Computed values

Gd2SnSe5 in Pbam, No. 55
functional: r²SCAN
remark: the magnetic order is undecided
largest atomic magnetic moment: 7.01 μB
magnetization: 0.00 T
energy by which FM order is favored over the best competing order: -5 meV per magnetic atom

Na4MnO4 in P-1
functional: r²SCAN
remark: the magnetic order is undecided
largest atomic magnetic moment: 2.26 μB
magnetization: 0.30 T
energy by which FM order is favored over the best competing order: 0.0 meV per magnetic atom

SrCuZn(PO4)2 in P-1, No. 2
functional: r²SCAN
remark: the magnetic order is undecided
largest atomic magnetic moment: 0.71 μB
magnetization: 0.00 T
energy by which FM order is favored over the best competing order: 0.0 meV per magnetic atom

NiPd2Te2 in P6_3/mmc, No. 194
functional: r2SCAN+rVV10
remark: the magnetic order is undecided
largest atomic magnetic moment: 0.23 μB
magnetization: 0.02 T
magnitude of the spin polarization at the Fermi level: 16 %
energy by which FM order is favored over the best competing order: -18 meV per magnetic atom

Lu11Y12HfO26(O2)11 in P1, No. 1
functional: r²SCAN
remark: the magnetic order is undecided
largest atomic magnetic moment: 0.44 μB
magnetization: 0.01 T
energy by which FM order is favored over the best competing order: 0.0 meV per magnetic atom

spinel CdCr2O4 in Fd-3m, No. 227
functional: r2SCAN+U
largest atomic magnetic moment: 2.49 μB
magnetization: 0.87 T
energy by which FM order is favored over the best competing order: 2 meV per magnetic atom

Ca16Al24Cr3SbO64 in I-4, No. 82
functional: r²SCAN
largest atomic magnetic moment: 0.08 μB
magnetization: 0.01 T
magnitude of the spin polarization at the Fermi level: 65 %
energy by which FM order is favored over the best competing order: 24 meV per magnetic atom

Mg7TcBe8Si16P32 in P1, No. 1
functional: r²SCAN
largest atomic magnetic moment: 0.32 μB
magnetization: 0.00 T
energy by which FM order is favored over the best competing order: -2 meV per magnetic atom

InTi7O16 in Immm, No. 71
functional: r2SCANh
largest atomic magnetic moment: 0.13 μB
magnetization: 0.05 T

L21 Co2ZnGe
functional: r2SCAN+rVV10
largest atomic magnetic moment: 0.74 μB
magnetization: 0.00 T
magnitude of the spin polarization at the Fermi level: 0.00 %
energy by which FM order is favored over the best competing order: -32 meV per magnetic atom

La16C in P3m1, No. 156
functional: r2SCAN+rVV10
largest atomic magnetic moment: 0.19 μB
magnetization: 0.00 T
magnitude of the spin polarization at the Fermi level: 10 %
energy by which FM order is favored over the best competing order: 37.3 meV per magnetic atom

SrPd3P16F48 in F-43m
functional: r2SCAN+rVV10
remark: the magnetic order is undecided
largest atomic magnetic moment: 0.24 μB
magnetization: 0.02 T

Cd6FeO8 in I4/mmm, No. 139
functional: r²SCAN
remark: the magnetic order is undecided
largest atomic magnetic moment: 3.16 μB
magnetization: 0.00 T
energy by which FM order is favored over the best competing order: 0.0 meV per magnetic atom

SrCoO3 in Cmcm
functional: r²SCAN
remark: the magnetic order is undecided
largest atomic magnetic moment: 0.65 μB
magnetization: 0.21 T
magnitude of the spin polarization at the Fermi level: 100 %
energy by which FM order is favored over the best competing order: 3 meV per magnetic atom
measured: SrCoO3 (cubic perovskite, Pm-3m): ordered moment = 2.1 μB (polycrystal, for Co, electrochemical synthesis), saturation moment per atom = 0.5 μB

inverse spinel CuCo2O4 in Imma, No. 74
functional: r²SCAN
largest atomic magnetic moment: 2.35 μB
magnetization: 0.00 T
energy by which FM order is favored over the best competing order: -55 meV per magnetic atom

double perovskite Ca2MnReO6 in P2_1/c, No. 14
functional: r²SCAN
largest atomic magnetic moment: 3.86 μB
magnetization: 0.00 T
energy by which FM order is favored over the best competing order: -23 meV per magnetic atom
measured: ordered moment = 4.35 μB (for Mn, at 2 K, by neutron diffraction, on a powder)

LiMnSi2O6 in C2/c, No. 15
functional: r2SCAN+U
largest atomic magnetic moment: 3.33 μB
magnetization: 0.00 T
energy by which FM order is favored over the best competing order: -1 meV per magnetic atom

RhSn8Ge7F48 in Fmmm, No. 69
functional: r2SCAN0
remark: the magnetic order is undecided
largest atomic magnetic moment: 0.64 μB
magnetization: 0.01 T

CoTeO3 in Pnma, No. 62
functional: r2SCAN+U+rVV10
largest atomic magnetic moment: 2.61 μB
magnetization: 0.00 T
energy by which FM order is favored over the best competing order: -13 meV per magnetic atom

CoB2O4 in C2/c, No. 15
functional: r2SCANh
remark: the magnetic order is undecided
largest atomic magnetic moment: 2.63 μB
magnetization: 0.64 T
energy by which FM order is favored over the best competing order: 3 meV per magnetic atom

FeGaGe in I4mm, No. 107
functional: r²SCAN
largest atomic magnetic moment: 1.86 μB
magnetization: 0.00 T
magnitude of the spin polarization at the Fermi level: 0.00 %
energy by which FM order is favored over the best competing order: -54 meV per magnetic atom

LaNi5In in P63/mmc
functional: r²SCAN
remark: the magnetic order is undecided
largest atomic magnetic moment: 0.51 μB
magnetization: 0.16 T
magnitude of the spin polarization at the Fermi level: 38 %
energy by which FM order is favored over the best competing order: 1 meV per magnetic atom

Cs6Cr2O7 in P21/c
functional: HSE
largest atomic magnetic moment: 1.49 μB
magnetization: 0.00 T
energy by which FM order is favored over the best competing order: -34 meV per magnetic atom

Ti6TlSn in Pm-3, No. 200
functional: r²SCAN
largest atomic magnetic moment: 0.81 μB
magnetization: 0.54 T
magnitude of the spin polarization at the Fermi level: 23 %
energy by which FM order is favored over the best competing order: 6 meV per magnetic atom

Zn2Al3CrO8 in R-3m, No. 166
functional: r²SCAN
remark: the magnetic order is undecided
largest atomic magnetic moment: 2.43 μB
magnetization: 0.26 T
energy by which FM order is favored over the best competing order: -2 meV per magnetic atom

Nb6InBi in Pm-3, No. 200
functional: r²SCAN
remark: the magnetic order is undecided
largest atomic magnetic moment: 0.06 μB
magnetization: 0.05 T
magnitude of the spin polarization at the Fermi level: 9 %
energy by which FM order is favored over the best competing order: 0.0 meV per magnetic atom

CaNi2Sn in Pmma, No. 51
functional: r²SCAN
remark: the magnetic order is undecided
largest atomic magnetic moment: 0.08 μB
magnetization: 0.02 T
energy by which FM order is favored over the best competing order: 0.0 meV per magnetic atom

Ca7CuV8O16 in C2/m
functional: r2SCAN+U
largest atomic magnetic moment: 2.18 μB
magnetization: 0.01 T
magnitude of the spin polarization at the Fermi level: 2 %
energy by which FM order is favored over the best competing order: -110 meV per magnetic atom

MnMoSeO6 in P21212
functional: r2SCAN+U+rVV10
largest atomic magnetic moment: 4.20 μB
magnetization: 0.00 T
energy by which FM order is favored over the best competing order: -8 meV per magnetic atom

CaCo2As2 in I4/mmm, No. 139
functional: revTPSS
remark: the magnetic order is undecided
largest atomic magnetic moment: 0.66 μB
magnetization: 0.19 T
magnitude of the spin polarization at the Fermi level: 20 %
energy by which FM order is favored over the best competing order: 4 meV per magnetic atom
measured: ordered moment = 0.37 μB (for Co, 10 K, saturation magnetisation)

NaTlNiF6 in P-31c, No. 163
functional: HSE
remark: the magnetic order is undecided
largest atomic magnetic moment: 1.76 μB
magnetization: 0.18 T
energy by which FM order is favored over the best competing order: 0.0 meV per magnetic atom

Ti3FeAs2 in Pmc2_1, No. 26
functional: r²SCAN
largest atomic magnetic moment: 2.40 μB
magnetization: 0.00 T
magnitude of the spin polarization at the Fermi level: 0.00 %
energy by which FM order is favored over the best competing order: -10 meV per magnetic atom